| Formula | Space group | experiment | Functional | Result |
|---|---|---|---|---|
| tetragonal Ir2Ni2GeSi | P4mm, No. 99 | - | PBEsol | ΔHf -0.35 eV/atom |
| orthorhombic NaAgS | Cmme, No. 67 | - | PBEsol+D3(BJ) | volume 22.1 Å³ per atom |
| wurtzite ZnO | P6_3mc, No. 186 | volume = 11.90 Å³/atom (293 K, diffraction) | CHGNet 0.3.0 (machine-learned potential) | volume 12.4 Å³ per atom |
| orthorhombic Ba2Zr2AsP | Imma, No. 74 | - | PBEsol | theoretical Eg 0.00 eV |